Computed values

compound  symmetry  observed  method  volume [Å³/atom]
Ni2SnGe  No. 57  -  r2SCAN meta-GGA  15.2
YbU(PO4)2  No. 5  -  r2SCAN+U  12.6
CaMg2Pd9  No. 123  -  r2SCAN meta-GGA  15.8
La3Pt3Ga  C2/m  -  r2SCAN meta-GGA  24.1
Nb5Mo4Ru  No. 123  -  r2SCAN meta-GGA  16.5
Sc2VMoO6  No. 146  -  r2SCAN+U  11.4
C7H17EuO11  No. 2  -  r2SCAN+rVV10  8.6
Hf4PdGa3  No. 25  -  r2SCAN meta-GGA  18.6
Ag14AuSn  Amm2  -  r2SCAN meta-GGA  17.7
Ca4Ag3Au2  No. 164  -  r2SCAN meta-GGA  23.9
GdCuS2  No. 14  volume = 18.79 Å³/atom (diffraction)  r2SCAN meta-GGA  18.9
Pd5Pt2Cu5  No. 12  -  r2SCAN meta-GGA  13.7
La4N2Se3  No. 12  -  r2SCAN+rVV10  25.4
Y3Cu2Ag4  No. 12  -  r2SCAN meta-GGA  20.7
Ba2Au3GaSn4  No. 115  -  r2SCAN meta-GGA  26.4
Ba4CaAg  No. 15  -  r2SCAN meta-GGA  53.0
HfZrAs2S2  No. 44  -  r2SCAN meta-GGA  19.1
InSn3Se6  No. 11  -  r2SCAN+rVV10  26.9
IrPdGe2  Pmn21  -  r2SCAN meta-GGA  15.8
LaEuAl2O6  No. 44  -  r2SCAN meta-GGA  10.7
Sn6GeF16  No. 15  -  r2SCAN+rVV10  15.8
Rb2TeI4Br2  No. 12  -  r2SCAN+rVV10  39.7
TaNbMo4  No. 65  -  r2SCAN meta-GGA  16.3
Sr3ScHf2O9  No. 164  -  r2SCAN meta-GGA  13.9